Computed values

| Formula | Space group | Case | experiment | Functional | Remark | Theoretical lowest direct bandgap [eV] |
|---|---|---|---|---|---|---|
| orthorhombic ordered ZnS₀.₂₅Se₀.₅Te₀.₂₅ | #25 | -1% uniaxial strain along [100] | - | HSE03 | - | 1.923 |
| Si₃H | - | free-standing 2D crystal, -1% biaxial strain in its plane | - | LDA | - | 1.542 |
| monoclinic Zn₂Na₂O₃ | #14 | -3.6% biaxial strain in the (100) plane | - | WC | - | 1.192 |
| InGaAlAs3 | P3m1 | - | - | PBEsol+D3 | doubtful: the gap is so narrow that the bands may be crossed or inverted | 0.135 |
| tetragonal lithium metagallate | #123 | +1.6% uniaxial strain along [001] | unstrained LiGaO2 (Pna21): band gap = 5.2 eV | PBEsol+D3(BJ) | - | 0.758 |
| rhombohedral ordered ZnSn₀.₅Ge₀.₅O₃ | #146 | - | - | HSE06@PBE | - | 2.944 |
| CsCl-type thallium monochloride | - | - | smallest direct gap = 3.41 eV (CsCl structure, 4.2 K, X6+ to X6-) | PBEsol | - | 1.794 |
| 2H-zinc monosulfide | - | +2.25% uniaxial strain along [0001] | unstrained ZnS (2H, P63mc): band gap = 3.91 eV (2 K, gap at Gamma) | HSE06@PBE | - | 3.296 |
| tetragonal Al₂BiLaO₆ | #132 | -1% biaxial strain in the (001) plane | - | r²SCAN+D3(BJ) | - | 3.493 |
| SiO2 | P6222 | - | SiO2 (P42/mnm): optical gap = 8.75 eV (single crystal, 290 K, optical absorption threshold) | LAK | - | 6.132 |
| orthorhombic lithium selenoindate | - | -3% biaxial strain in the (010) plane, other dimensions held | unstrained LiInSe2 (Pna21): band gap = 2.86 eV | HSE06@PBE | - | 2.661 |
| trigonal Al₃Ga₃P₅As | #156 | - | - | revPBE | - | 1.472 |